Simulation summary

orthorhombic As1 Nb1 P1 Ta1 (010) (No. 44), film 3.4 angstroms in thickness by GGA-PBE → electron affinity 4.74 eV
tetrataenite (NiFe), (110) facet, film 7.0 angstroms in thickness by RPBE → density of states within about 0.2 eV of the Fermi level 1.000 states/eV per atom, spin polarisation near the Fermi level -71.29 %, largest spin moment on one atom 2.908 μB
β-GaS by revPBE+D3(BJ) → mean electron effective mass 0.59 m_e
1T-PtSSe, 2D sheet, 2 ML by PBE+D3(BJ) → mean distance to the nearest neighbour 2.448 Å, height between the outermost atoms 7.412 Å, mean spacing of the layers 4.859 Å
zinc-blende GaSb (F-43m), (110) surface, 6.5 Å film by HSE06 → ionization energy 4.98 eV; vs experimental value: ionisation energy 4.76 eV (single crystal, (110) face, photoelectric threshold)
LaCu2Si2 (I4/mmm), (100) surface, 4.1 Å film by GGA-PBEsol → density of states within about 0.2 eV of the Fermi level 0.426 states/eV per atom
orthorhombic Hf1 O8 Zr3 (No. 38) by GGA-PBEsol → mean electronic relative permittivity 5.481, long-wavelength refractive index (mean over directions) 2.341
spinel CdAl₂Se₄, neutral V_{Cd} center, simulation box of 28 atoms by GGA-PBE (remark: doubtful: the moment doesn't fit the electron count, so bands are partly filled on this k-mesh) → theoretical widest gap near the Fermi level 1.190 eV, theoretical gap between filled and empty levels 0.000 eV; vs experimental value: undoped CdAl2Se4 (I-4): band gap 3.08 eV (13 K, optical energy gap)
InCl (Cmcm) by r²SCAN → lattice constant a 4.293 Å, lattice constant b 12.33 Å, lattice constant c 4.445 Å
monoclinic Ge1 Si18 Sn1 (No. 8) by SCAN (remark: doubtful: it includes the strain energy of another functional's geometry) → energy of mixing from GeSi9 and SnSi9 in the Cm structure 0.460 meV/atom
tetragonal Cu1 Li5 O2 S1 (No. 123), Cl_{S} center, substituted fraction x = 1/4 by SevenNet-0 (machine-learned potential) → substitution energy -0.68 eV
cubic Co6 Nb1 Ta1 (No. 225), Mo_{Ta} center, substituted fraction x = 1/4 by r²SCAN → density of states within about 0.4 eV of the Fermi level 0.821 states/eV per atom
cubic Fe (001) (No. 225), film 7.3 angstroms in thickness by MEAM (force field) → surface energy 2.35 J/m2; vs experimental value: Fe (α (bcc), Im-3m): mean surface energy 2.2 J/m²
Y2PdNiBi2 (R3m), neutral Bi vacancy (4-fold site), 24-atom cell, from the pure elements by GGA-PBE (remark: doubtful: it includes the strain energy of another functional's geometry) → formation energy 3.23 eV
YNbO4 (P2/c) by GGA-PBEsol → lowest optical phonon at the zone centre (negative if imaginary) 143.2 cm⁻¹, mean electronic relative permittivity 4.987, long-wavelength refractive index (mean over directions) 2.233
rhombohedral Al2 Se1 Te1 (No. 160), 2D sheet, 1 layer thick by PBE+D3(BJ) → cleavage energy 0.29 J/m2
trigonal Al6 Cu2 Ru1 (No. 164) by GGA-PBEsol → lattice constant a 4.036 Å, lattice constant c 10.23 Å
rhombohedral C1 P1 Zr3 (No. 161) by PET-OMAD-S (machine-learned potential) → shear modulus (Hill average) 68.82 GPa, Young's modulus (Hill average) 178.6 GPa, elastic constant C11 231.4 GPa, elastic constant C12 123.6 GPa, elastic constant C13 99.39 GPa, elastic constant C33 217.4 GPa
BiSbSeTe2 (C2/m) by PBE+D3(BJ) → formation energy -0.25 eV/atom
Hf2InC MAX phase (P63/mmc), P substituting for C, 1 in 8 by r²SCAN → lattice constant a 3.348 Å, lattice constant c 14.77 Å, mean distance from the doped site to its 6 nearest neighbours 2.426 Å, change in volume per atom 2.302 %
Ti2N2O (Cmc21), P substituting for O, 1 in 6 by PBEsol+U (remark: doubtful) → theoretical widest gap near the Fermi level 0.638 eV
monoclinic Al4 Ge1 O8 (No. 12) by GGA-PBEsol → volume 10.0 Å³/atom
monoclinic Cd1 O3 Sn1 (001) (No. 12), film 21.6 angstroms in thickness by GGA-PBEsol → electron affinity 6.56 eV
monoclinic Mo3 Re1 S4 Te4 (No. 6) by r2SCAN+rVV10 → density of states within about 0.4 eV of the Fermi level 0.238 states/eV per atom
beta-Si₃N₄ (0001), film 4.4 angstroms in thickness by GGA-PBEsol (remark: doubtful: it includes the strain energy of another functional's geometry) → surface energy 3.00 J/m2; vs experimental value: Si3N4 (phase not stated): mean surface energy 1.8 J/m² (clean powder surface)
orthorhombic Mn1 Pd2 (No. 62) by GGA-PBEsol → density of states within about 0.4 eV of the Fermi level 0.549 states/eV per atom, largest spin moment on one atom 3.737 μB; vs experimental value: ordered moment 4 μB (orthorhombic, powder, for Mn, sample with 32 at% Mn, neutron diffraction)
TaNbN (P31m) by GGA-PBE → density of states within about 0.4 eV of the Fermi level 0.395 states/eV per atom
Li2FCl (P3m1) by SevenNet-0 (machine-learned potential) → formation energy -2.32 eV/atom
Au, (311) film, about 12 Å thick, with Al for the outermost Au by GGA-PBE → density of states within about 0.2 eV of the Fermi level 0.344 states/eV per atom
tetragonal C1 In1 N1 Zr1 (110) (No. 123), film 9.3 angstroms in thickness by PET-MAD-S 1.6 (machine-learned potential) → surface energy 0.93 J/m2
Cu2O (Pn-3m), neutral Cu vacancy, 24-atom cell, O-rich by r²SCAN → formation energy -0.07 eV
HfTiTe4, neutral Te vacancy (next to 2 Hf and 1 Ti) in a sheet, 36-atom cell by r2SCAN+D3(BJ) → work function 4.72 eV